Calculated properties

## NiO2 [I41/amd]
PET-MAD-S 1.6 (machine-learned potential) results
remark: doubtful: it includes the strain energy of another functional's geometry
energy relative to the P-3m1 phase: 245.2 meV per atom

## SrNiTeO6 [P312]
MS1 results
effective mass of electrons: 2.16 m_0

## Pb3HgSSe3 [Pm]
PET-OMAD-S (machine-learned potential) results
volume: 32.0 Å^3/atom

## SnP2O6F2 [P-3]
rev-vdW-DF2 results
ΔEf: -2.29 eV atom⁻¹

## Ba3Au2Zn2P4 [P-3m1], at 2 GPa
HSE06 results
D(E) averaged from about 0.4 eV below to about 0.4 eV above EF: 0.094 states/eV per atom

## Ti2TaS2Se4 [P3m1]
LDA results
remark: doubtful: it includes the strain energy of another functional's geometry
ΔEf: -1.14 eV atom⁻¹

## Ti2Mo5Co [Pmmm], +3% uniaxial strain along [100], other dimensions held
HSE06 results
net spin moment: 0.15 μB/atom

## Co3RuAg6Cu6 [Pm], +0.5% uniaxial strain along [100]
r2SCAN results
remark: doubtful
E(ε) − E(0): 0.099 meV per atom
applied uniaxial stress (σ > 0 for tension): 0.619 GPa

## Te2Se [P63mc]
LDA results
effective mass of electrons: 0.11 m_0

## MnWB [P4/mbm], on the lattice of MoWB
HSE06 results
remark: doubtful
elastic stiffness c44: 96.58 GPa
ν_VRH: 0.174
longitudinal sound velocity vl (polycrystalline): 5.612 km s⁻¹
aggregate shear-wave velocity VS: 3.527 km s⁻¹
Debye temperature from elastic wave velocities: 503.9 K

## Sc5GaN6 [C2/m], +3% biaxial strain in the (001) plane, other dimensions held
HSE06 results
calculated minimum direct band gap: 2.408 eV
hole eff. mass (directional harmonic avg.): 0.411 m_0
average in-plane stress (tensile positive): 14.64 GPa

## MgMn2Cl6 [C2/m]
LDA results
remark: not the ground state
maximum atom-resolved spin moment: 4.482 Bohr magnetons

## Ta2Mn3Al [P4/mmm], -3.6% biaxial strain in the (110) plane
PBEsol+DMFT results
calculated Eg: 0.00 eV

## Hg4ZnSe2Te3 [R3m]
r2SCAN results
lattice parameter a: 4.470 Å
lattice constant c: 55.03 Å
density: 7.369 g cm⁻³
mean nearest-neighbor separation: 2.717 Å

## Sr3Pb5O8 [Cm]
LDA results
remark: doubtful: it includes the strain energy of another functional's geometry
ΔEf: -2.06 eV atom⁻¹

## BaAg2SiS3Se [Cm]
PBEsol results
calculated Eg: 0.70 eV

## KAgPtF6 [P312], +2% biaxial strain in the (0001) plane, other dimensions held
r2SCAN results
median optical transition energy E_med: 7.306 eV
E(ε) − E(0): 2.782 meV per atom
average in-plane stress (tensile positive): 1.782 GPa

## C8H4P2 [P21/c]
HSE06+D3 results
volume: 15.1 Å^3/atom

## Ta2WN3 [P3], -3% biaxial strain in the (0001) plane
PBEsol results
volume: 10.7 Å^3/atom

## Ti3Pd5 [P4/mmm], at 15 GPa
r2SCAN results
volumetric change: -6.913 %

## RbKHgSb [P63mc]
LAK results
remark: doubtful: it includes the strain energy of another functional's geometry
energy relative to the P-6m2 phase: -1.09 meV per atom

## MoRuCo [Amm2], +0.5% biaxial strain in the (001) plane
PBEsol results
volume: 12.9 Å^3/atom

## InGa3AsSb3 [Pmm2]
r2SCAN results
ΔEf: -0.24 eV atom⁻¹

## NaAgGa2S4 [I-42m]
PBEsol results
ΔEf: -0.70 eV atom⁻¹

## Ni2Si [Pnma], -0.75% biaxial strain in the (100) plane
HSE06 results
calculated Eg: 0.00 eV
lab value: unstrained Ni2Si (Pnma): band gap = 0 eV (metallic, no gap)

## EuCo2Sb2 [I4/mmm]
SevenNet-l3i5 (machine-learned potential) results
volume: 20.5 Å^3/atom

## Y2SnGeO7 [Cm]
PBEsol results
ΔEf: -2.63 eV atom⁻¹

## AgCuO2 [P21/c], +5.4% shear strain between [100] and [010]
PBEsol+DMFT results
maximum dynamically screened moment of a d shell in the paramagnetic state: 0.095 Bohr magnetons
largest instantaneous d-shell moment m_inst: 0.805 Bohr magnetons
mass enhancement factor: 1.116

## AlNi [C2/m]
PBEsol results
volume: 12.6 Å^3/atom
lab value: AlNi (Pm-3m): volume = 11.96 Å³/atom (diffraction)

## HfReIr2Co2Al2 [P-4m2]
PBEsol+DMFT results
maximum dynamically screened moment of a d shell in the paramagnetic state: 0.339 Bohr magnetons
largest instantaneous d-shell moment m_inst: 1.451 Bohr magnetons
mass enhancement factor: 1.294

## Kr [Fm-3m]
r2SCAN+D3(BJ) results
volume: 46.3 Å^3/atom

## Al6NP4As [P3m1]
r2SCAN results
hole eff. mass (directional harmonic avg.): 0.376 m_0
GH: 37.54 GPa
E_Hill: 99.52 GPa
elastic stiffness c11: 136.3 GPa
elastic stiffness c12: 88.38 GPa